DFT (PBEsol) predicts that Ba2OsP2 in I4/mmm has a V/N of 29 Å3/atom. r2SCAN meta-GGA predicts that Pt$_{4}$B in R$\bar{3}$m has a V/N of 14 Å3/atom. r2SCAN meta-GGA predicts that TaMoN in P4/nmm (P = 3 GPa) has a V/N of 12 Å3/atom. Experiment gives TaMoN (P4/nmm) at ambient pressure a volume of 12.34 Å³/atom (diffraction). DFT (PBEsol) predicts that ScO$_{2}$ in I4$_{1}$/amd has a V/N of 14 Å3/atom. HSE06 hybrid DFT predicts that MgB$_{2}$GeO$_{6}$ in R$\bar{3}$ has a V/N of 9 Å3/atom. DFT (PBEsol) predicts that MgSc$_{3}$Pt$_{2}$ in P4/mmm has a V/N of 19 Å3/atom. r2SCAN meta-GGA predicts that Rh$_{5}$Cu$_{2}$ in Immm (-2.4% uniaxial deformation along [001]) has a V/N of 13 Å3/atom. r2SCAN meta-GGA gives GdSiO in C2/m a V/N of 18 Å3/atom. r2SCAN meta-GGA predicts that Ti$_{10}$Zn$_{8}$InGa in I4/mmm has a V/N of 16 Å3/atom. CHGNet 0.3.0 (machine-learned potential) predicts that NiSi in P4/mmm has a V/N of 11 Å3/atom. Measurements on NiSi (Pnma) find a volume of 12.10 Å³/atom (diffraction). optB86b-vdW gives VMo3 in Fm-3m (at 7.5 GPa) a V/N of 15 Å3/atom. PET-OMat-S+D3(BJ) (machine-learned potential) gives C$_{34}$H$_{30}$N$_{4}$S$_{2}$ in P$\bar{1}$ a V/N of 10 Å3/atom. Experimentally, it has a volume of 10.35 Å³/atom (293 K, diffraction). HSE06+D3 predicts that AuAsS in Pca2$_{1}$ has a V/N of 22 Å3/atom. SevenNet-0 (machine-learned potential) predicts that B2 CaO has a V/N of 13 Å3/atom. Experimentally, CaO (Fm-3m) has a volume of 13.97 Å³/atom (293 K, diffraction). MACE-MPA-0 (machine-learned potential) predicts that BaLuMn$_{2}$O$_{6}$ in P4/mmm has a V/N of 12 Å3/atom. OFR2 predicts that TiCuSi in P6$_{3}$/mmc has a V/N of 13 Å3/atom.